## Ti₂TaWCo₈ [R3m, rhombohedral], (0001) plane strained biaxially by +1%
SevenNet-0 (machine-learned potential) results
strain energy per atom: 2.253 meV/atom
mean in-plane normal stress in the tension-positive convention: 2.871 GPa

## bismuth telluride [R3̄m, rhombohedral]
r²SCAN results
theoretical lowest direct band-gap energy E_dir: 0.475 eV
expt.: smallest direct gap = 0.18 eV

## AgLaO2 [R-3m]
GGA-PBEsol results
mass density: 7.655 g/cm3
average nearest-neighbor distance: 2.458 Å
lattice constant a: 3.715 Å
lattice parameter c: 15.18 Å
average of the 6 shortest interatomic distances from the Ag site: 2.561 Å

## Fe₃Co₂Pd [P4/mmm, tetragonal], in the Fe₃Co₂Ni lattice
GGA-PBEsol results
net spin moment: 1.99 μB per atom

## C15 CaPd₂
GGA-PBE results
lowest zone-center optical phonon frequency (negative if imaginary): 65.63 cm-1

## Ba₂FeWO₆ double perovskite [Fm3̄m, cubic]
GGA-PBEsol results
c44: 87.70 GPa
max. atomic spin moment ms: 3.651 Bohr magnetons
Poisson's ratio νH in the Hill approximation: 0.290
polycrystalline longitudinal elastic wave velocity vl: 5.690 km/s
polycrystalline transverse sound velocity: 3.092 km/s
elastic Debye temperature θD: 436.4 K
expt.: Ba2FeWO6 (I4/m): ordered moment = 3.49 μB (for Fe, 10 K, neutron powder diffraction)

## Mo₂SSe₃, 2D sheet, +1% uniaxial strain along the shortest lattice vector
GGA-PBE results
lattice constant a: 3.316 Å
length of lattice vector b: 5.669 Å
average nearest-neighbor distance: 2.476 Å
thickness excluding van der Waals radii: 3.383 Å
smallest first-neighbour distance of sulfur: 2.408 Å
first-shell S bond distance (max.): 2.424 Å

## orthorhombic germanium monosulfide, (100) plane strained biaxially by +2.4%
GW (G0W0@PBE) results
theoretical lowest direct band-gap energy E_dir: 1.929 eV
expt.: unstrained GeS (Pnma): smallest direct gap = 1.59 eV (single crystal, 295 K, photoreflectance)

## MgZnPI [P3m1], at 8 GPa
HSE06@PBE results
theoretical band gap: 2.12 eV

## orthorhombic SiSe2 [Ibam]
r²SCAN+D3(BJ) results
formation enthalpy: -0.49 eV atom⁻¹
expt.: formation enthalpy = -180 kJ/mol (298 K, thermochemical tables)

## WMoP2Br2 [P-6m2], at 1.5 GPa
rev-vdW-DF2 results
D(E) averaged from about 0.2 eV below to about 0.2 eV above EF: 0.944 states/eV per atom

## FeCuO₄, 2D sheet
GGA-PBEsol results
average nearest-neighbor distance: 1.841 Å
thickness excluding van der Waals radii: 2.205 Å
lattice constant a: 2.740 Å
length of lattice vector b: 5.438 Å
average of the 6 shortest interatomic distances from the Cu site: 2.058 Å

## Au2MgGeS4 [I-42m]
GGA-PBEsol results
formation enthalpy: -0.39 eV atom⁻¹

## zinc-blende gallium arsenide [F4̄3m, cubic], uniaxially strained by +3% along [110]
MACE-MPA-0 (machine-learned potential) results
remark: without LO-TO splitting
highest phonon wavenumber at q = 0 (without LO–TO splitting): 245 cm-1
expt.: unstrained GaAs (F-43m): highest zone-centre phonon = 269.1 cm⁻¹ (polycrystal, 295 K, micro-Raman)

## Au₃Ag₃Sn₂ [Amm2, orthorhombic]
GGA-PBE results
formation enthalpy: -0.05 eV atom⁻¹

## rock-salt AlAs [Fm-3m], -1.5% biaxial strain in the (001) plane
GGA-PBE results
mean atomic volume: 18.3 A^3/atom
expt.: unstrained AlAs (F-43m): volume = 22.67 Å³/atom (diffraction)

## tsumoite (bismuth monotelluride), (0001) plane strained biaxially by -2%
GFN1-xTB (tight binding) results
strain energy per atom: 3.954 meV/atom
mean in-plane normal stress in the tension-positive convention: -1.023 GPa

## Sr₂HfTiO₆ [P4/mmm, tetragonal]
r²SCAN results
remark: doubtful
electron effective mass: 0.71 m_e

## Co₂Au₃ [R3̄m, rhombohedral]
GGA-PBEsol results
net spin moment: 0.73 μB per atom

## hcp iron
MACE-MPA-0 (machine-learned potential) results
Hill-averaged shear modulus GH: 89.56 GPa
Young's modulus (Voigt–Reuss–Hill average): 234.2 GPa
ΔE vs. BCC: 113.2 meV/atom
expt.: Fe (bcc): Young's modulus = 205 GPa (polycrystal, random grain orientation); Fe (α, Im-3m): shear modulus = 82 GPa (293 K)

## Ga₂AlP₃ [Cm, monoclinic]
AM05 results
mh* (harmonic average over directions): 0.296 m_e

## Y₇AlN₈ [Cm, monoclinic]
MACE-MPA-0+D3(BJ) (machine-learned potential) results
mean atomic volume: 16.1 A^3/atom

## Al₃GaO₆ [R32, rhombohedral]
PET-MAD-S 1.6 (machine-learned potential) results
energy difference ΔE with respect to the R3 ordered configuration: 0.541 meV/atom

## MgZnO₂ [Pm, monoclinic], (010) plane strained biaxially by +2%
rigid-ion Morse (force field) results
strain energy per atom: 4.362 meV/atom
mean in-plane normal stress in the tension-positive convention: 3.094 GPa